DFT results

At the PET-MAD-S 1.6 (machine-learned potential) level, Ag1 La2 P4 Pd3 (space group P-4m2) shows a G_H of 31.20 GPa, an aggregate Young's modulus Y (VRH) of 85.30 GPa, a C11 of 155.0 GPa, a C12 of 84.38 GPa, a C13 of 84.11 GPa and a C33 of 146.5 GPa.
According to HSEsol, the (010) surface of In2 Sc3 Se6 (space group C2/m) (film thickness 5.8 Å) has a density of states within about 0.2 eV of the Fermi energy of 0.666 states/eV per atom.
At the r²SCAN level, the (110) surface of Al4 Ir3 Pt1 (space group P4/mmm) (film thickness 4.1 Å) shows an average nearest-neighbor distance of 2.591 Å, a slab thickness d between the centres of the outermost atoms of 2.081 Å and a minimum nearest-neighbour distance of 2.569 Å.
At the HSE level, Mn1 Nb1 O6 Zn2 (space group P1) shows a compression modulus of 165 GPa.
According to HSE, the (001) surface of Ti1 V1 (space group P4/nmm) (film thickness 19.3 Å) has a WF of 3.3 eV.
According to HSE, a platinum-for-copper substitution (PtCu) in chalcopyrite copper aluminum diselenide (1 of 8 replaced) has a theoretical largest energy gap near the Fermi level of 1.133 eV, a theoretical E_LUMO − E_HOMO of 0.000 eV, a total magnetization of the cell of 1 Bohr magnetons and a maximum atom-resolved spin moment of 0.499 Bohr magnetons. Measurements on undoped CuAlSe2 (I-42d) find a band gap of 2.67 eV (295 K).
According to GW (G0W0 from HSE06), a calcium-for-indium substitution (CaIn) in thortveitite-type indium germanate (space group C2/m) (1 of 6 replaced) (remark: doubtful) has a theoretical largest energy gap near the Fermi level of 2.676 eV. Experimentally, undoped In2Ge2O7 (C2/m) has a band gap of 4.43 eV.
According to WC, the (11-20) surface of MgCdHg2Te4 (space group R3m) (11.5 Å film) has a theoretical E_g (direct) of 1.138 eV.
According to r2SCAN+D3(BJ), ordered TiTa0.75Nb0.25Te (space group I4mm) has a density of states within about 0.4 eV of the Fermi energy of 0.653 states/eV per atom and a TiNbTe–TiTaTe mixing energy (P4/nmm endmembers as reference) of -0.374 meV/atom.
According to GGA-PBEsol, the (100) surface of Au5 Ba2 Ga1 (space group I4mm) (film thickness 13.0 Å) (remark: doubtful: the cells may differ in a second way, such as a distortion that only some of them made, so their differences needn't come from the stated change) has a surface energy per unit area of 0.8 J/m^2.
At the r²SCAN level, Zn substituting for In (site 2 of 2) in Rb4In2S5 (space group P-1) (1 in 8) shows an energy of substitution of 1.5 eV.
According to GGA-PBEsol, a (001) film of NiGaO3 (about 9 Å thick ({0001} on the underlying hexagonal axes)) has a unit cell dimension a of 4.943 Å, a lattice constant b of 4.944 Å, an average nearest-neighbor distance of 1.871 Å and a distance between the outermost atomic planes of 6.745 Å.
At the r²SCAN level, the (110) surface of WSTe (space group F-43m) (9.0 Å film) shows a density of states within about 0.2 eV of the Fermi energy of 0.379 states/eV per atom.
According to rev-vdW-DF2, the (110) surface of AgCu2 (space group I4/mmm) (9.6 Å film) (remark: doubtful: it includes the strain energy of another functional's geometry) has a surface energy per unit area of 1.4 J/m^2.
At the GGA-PBEsol level, the (001) surface of Ba1 Br2 H4 O2 (space group C2/c) (film thickness 11.4 Å) shows a theoretical E_gap of 4.5 eV.
At the r²SCAN level, a tellurium-for-sulfur substitution (TeS) (next to 2 Hf) in Hf1 S4 Sr2 (space group Pbam) (1 of 16 replaced) shows a unit cell dimension a of 7.418 Å, a lattice constant b of 12.03 Å, a c of 4.017 Å, an average bond length at the dopant site (2 nearest neighbors) of 2.959 Å and a change in average atomic volume of 2.491 %.